| Crystal | Space group | Case | expt. | Method | Remark | Result |
|---|---|---|---|---|---|---|
| WSi2 | - | (3 3 -2) surface plane, C11b structure, unreconstructed, vicinal to (110), third lowest-energy edge termination in PBEsol at midway chemical potentials, whose least coordinated atom is W with 5 neighbours, with 1 fewer Si atom per period than the crystal and its terraces would have | - | RPBE on rescaled PBEsol geometries | not checked against measurements | work function 3.90 eV |
| TiN | Fm-3m | (111) surface, 17.1 Å slab, relaxed in the 1×1 cell, cut between atomic planes 1.22 Å apart, with N outermost on one side and Ti on the other | - | r²SCAN | r2SCAN probably overstates the clean faces' magnetism | work function (on the side cut with N outermost) 6.91 eV; work function (on the side cut with Ti outermost) 4.51 eV |
| IrSi | No. 62 | (111) surface, outer planes as cut: Ir/Si/Ir/Si2 at depths of 0.0/0.8/1.1/1.2 Å, axes: 5.6 × 3.3 × 6.3 Å | IrSi (Pnma): work function = 5.08 eV (photoemission in UHV) | rev-vdW-DF2 | not checked against measurements | work function 5.04 eV |
| VSi2 | No. 180 | (10-10) surface, outer planes as cut: Si/V2/Si/Si2 at depths of 0.0/0.7/1.4/2.0 Å | VSi2 (P6222): work function = 3.2 eV (298 K) | rev-vdW-DF2 | not checked against measurements | work function 4.53 eV |
| TiSi | Pnma | (001) surface, outer planes as cut: Si/Ti/Ti/Si at depths of 0.0/0.1/1.4/1.5 Å, axes: 6.5 × 3.6 × 5.0 Å | - | r²SCAN+rVV10//rev-vdW-DF2 | not checked against measurements | work function 4.14 eV |
| AlRh | No. 221 | (210) surface, outer planes as cut: Rh/Al/Rh/Al at depths of 0.0/0.7/1.3/2.0 Å | - | rev-vdW-DF2 | not checked against measurements | work function 4.58 eV |
| MoSi2 | - | (2 1 -1) surface plane, C11b structure, unreconstructed, vicinal to (110), lowest-energy edge termination in PBEsol at midway chemical potentials, whose least coordinated atom is Si with 5 neighbours, stoichiometric | - | LDA on rescaled PBEsol geometries | not checked against measurements | work function 4.69 eV |
| pseudomorphic platinum film two atomic layers thick on (111)-oriented iridium | - | - | - | RPBE | the added element's arrangement is assumed | work function 5.56 eV |